| Formula | Space group | Case | experiment | Theory | Remark | Result |
|---|---|---|---|---|---|---|
| TiCuTlTe3 | P21/m, monoclinic | (010) slab, 7.8 Å slab | - | PBEsol | - | calculated Eg (direct) 0.601 eV |
| β-sodium azide | - | (10-10) slab, 7.4 Å slab | - | HSE06 | - | calculated Eg (direct) 2.436 eV |
| indium sulfide (In2S3) | Imm2, orthorhombic | (110) slab, 11.2 Å slab | bulk In2S3 (β, I41/amd): smallest direct gap = 2.0 eV (300 K, optical) | HSE06 | - | calculated Eg (direct) 2.835 eV |
| CsNaHgTe2 | I-4m2 | - | - | HISS+SOC | - | calculated Eg (direct) 1.127 eV |
| CoTeI | C2/m, monoclinic | atomically thin sheet, number of layers: 2 | - | TM | - | calculated Eg (direct) 0.793 eV |
| BaCaCdSb2 | Cmc21 | (100) surface, 9.4 Å film | - | HSE12s | - | calculated Eg (direct) 1.146 eV |
| NiRb2H4 | I4/mmm, tetragonal | - | - | sX-LDA | - | calculated Eg (direct) 3.531 eV; hole effective mass (harmonic mean over directions) 1.811 m0 |
| Cu2HfSSe2 | C2/m | (001) surface, 6.6 Å film | - | PBEsol | - | calculated Eg (direct) 0.441 eV |
| Ga3NPAs | Imm2, orthorhombic | - | - | HSE06 | - | calculated Eg (direct) 0.580 eV |
| KLiZnTe2 | C2/m | (110) surface, 8.3 Å film | - | N12-SX | - | calculated Eg (direct) 2.858 eV |
| LaCO | C2/m | (010) surface, 4.0 Å film | - | PBEsol | - | calculated Eg (direct) 3.584 eV |
| Ga4NP3 | P3m1 | (11-20) surface, 7.4 Å film | - | PBEsol | - | calculated Eg (direct) 1.419 eV |
| BiSc2SbO8 | Cmmm, orthorhombic | (010) slab, 10.4 Å slab | - | HISS | - | calculated Eg (direct) 2.868 eV |
| Ti2N2O | Cmc21 | (010) surface, 12.0 Å film | - | r²SCAN | - | calculated Eg (direct) 2.442 eV |
| Al2InP3 | Cc, monoclinic | (010) slab, 5.9 Å slab | - | r2SCAN+D4 | - | calculated Eg (direct) 1.006 eV |
| BiSc2SbTe6 | Pm, monoclinic | atomically thin sheet, layer count 1 | - | HSE06+D3 | - | calculated Eg (direct) 1.594 eV |
| Li4SSe | P4/mmm, tetragonal | (101) slab, 13.4 Å slab | - | HSE06 | - | calculated Eg (direct) 4.142 eV |
| B2PAs | I-42d | - | - | HSE06 | - | calculated Eg (direct) 2.059 eV |
| Cu5CsSe3 | Pmma, orthorhombic | (100) slab, 5.0 Å slab | bulk Cu5CsSe3 (Pmma): band gap = 1.4 eV (optical absorption) | vdW-DF2 | doubtful: the gap is so narrow that the bands may be crossed or inverted | calculated Eg (direct) 0.053 eV |
| ilmenite-type ZnSnO3 | R-3 | (10-11) surface, 17.5 Å film | bulk ZnSnO3 (R-3): band gap = 3.7 eV (powder, optical absorption) | HSE06 | - | calculated Eg (direct) 3.031 eV |
| NbAl2KO6 | C2/c, monoclinic | - | - | r²SCAN | - | calculated Eg (direct) 4.722 eV |
| ZrZn2F8 | C2/m, monoclinic | (110) slab, 11.2 Å slab | - | LDA | - | calculated Eg (direct) 4.413 eV |
| NiSrH6 | R-3m, rhombohedral | (11-20) slab, 4.7 Å slab | - | HSEsol+SOC | - | calculated Eg (direct) 4.411 eV |
| Ba2InPbP | - | (010) film, about 10 Å thick (on the ordered crystal's own axes), with Ga for the outermost In | - | HSE06 | - | calculated Eg (direct) 0.304 eV |